DFT-HSE06 predicts that O5 Sr1 Ti1 V1 (space group C2/c) has a calculated minimum direct energy gap of 1.88 eV.

DFT-HSE06 gives Ca1 Cl6 Rb1 Y1 (space group P-31c) a calculated minimum direct energy gap of 6.89 eV and a calculated band gap with SOC of 6.85 eV.

DFT-HSE06 gives K2TbDyS4 (space group P2/m) (remark: 4f levels left out) a calculated minimum direct energy gap of 3.20 eV.

DFT-HSE06 predicts that Ag1 F6 H1 K1 (space group P1) has a calculated minimum direct energy gap of 2.58 eV.

DFT-HSE06 predicts that orthorhombic Cu3AsS4 has a calculated minimum direct energy gap of 0.95 eV, a calculated band gap with SOC of 0.94 eV and a calculated minimum direct band gap with spin-orbit coupling of 0.94 eV. In the lab, it shows a smallest direct gap of 1.44 eV (optical and photocurrent spectra) and a band gap of 1.3 eV (enargite).

DFT-HSE06 gives Ca1 O4 Rh2 (space group Fd-3m) a calculated minimum direct energy gap of 3.31 eV and a calculated band gap with SOC of 3.11 eV.

DFT-HSE06 gives Fe1 O6 Ru1 Sr2 (space group C2/m) a calculated minimum direct energy gap of 2.41 eV.

DFT-r2SCAN predicts that CmP3O9·3H2O (space group P-6) has a calculated minimum direct energy gap of 5.52 eV.